[PBEsol] YAl (space group Pm-3m): formation enthalpy = -0.44 eV per atom
[r2SCAN+U] Sr8Cu7CdF32 (space group Immm): G-modulus = 26 GPa, modulus of elasticity = 70 GPa
[r2SCAN+rVV10] FeSi2 (space group Cmce): equilibrium crystal shape (ECS) elongation = 1.02, flatness of the Wulff polyhedron = 1.03, percentage of total facet area from the dominant form in the equilibrium morphology = 32 %, mean surface energy of the equilibrium morphology = 2.324 J/m^2, formation energy at a particle size of 5 nm = -0.077 eV per atom, particle sphericity from the Wulff construction = 0.92
[band alignment in G0W0 (on r2SCAN's bands)] quaternary Heusler TiFeCoAl, (110) face: EA (G0W0, most stable surface) = 4.00 eV
[RPA, on RPBE's structures] Sc2NbAlB8 (space group P6/mmm), (0001) face: RPA adsorption energy of CO = -1.65 eV
[r²SCAN] AgNiPd2O6 (space group Cmmm), (310) face: γ_surf = 1.47 J/m^2
[DD-r2SCANH with spin-orbit coupling] Ga2GeO5 (space group Pnnm): minimum direct energy gap less the fundamental gap with the dielectric-dependent hybrid DD-r²SCANH = 0.00 eV
[HSE06] YBiO3 (space group R3c) (remark: without LO-TO splitting): top zone-centre optical mode = 631 cm-1
[band alignment in G0W0 (on r2SCAN's bands)] matlockite-type SrClF (space group P4/nmm), (001) surface, atoms: as cut: E_vac − E_VBM at the G0W0 level = 9.86 eV, electron affinity from one-shot GW = 0.62 eV
[r²SCAN] Th2SbP (space group R-3m): D_calc = 8.93 g/cm^3, energy above the lowest-energy combination of other phases = -10 meV per atom, energy of cohesion = 5.88 eV per atom, DOS(EF) = 0.36 per eV per atom
[r²SCAN] Y2Fe3Al (space group R-3m): bulk elastic modulus = 85 GPa
[HSE06] Zn3Ni36FeO40 (space group P-1) (remark: the magnetic order is undecided): highest magnetic moment on any atom = 3.41 Bohr magnetons, magnetic polarization J = 0.06 T, ferromagnetic stabilization energy relative to the lowest competing magnetic order = -96 meV per magnetic atom
[r²SCAN] Fe5Ir3 (space group Cmmm): magnetic moment per atom = 2.31 μB per atom
[r²SCAN] La12Ni23Rh36Cu (space group P-6m2): formation enthalpy = -0.36 eV per atom
[r2SCAN+rVV10, against HSE06's band edges] RhSe2Cl7 (space group P21/c), Sr substitutional on Rh: defect donor level below the conduction band edge = 2.14 eV, acceptor level above the VBM = 1.96 eV, trap depth of the deepest defect level, relative to the nearest band edge = 1.29 eV
[GW (G₀W₀@r2SCAN)] Ge4Se3S (space group Pmn21), start: r²SCAN: calculated band-gap energy = 1.15 eV; vs experiment: GeS0.25Se0.75 (alloy, Pnma): band gap 1.27 eV (nanostructure, diffuse reflectance)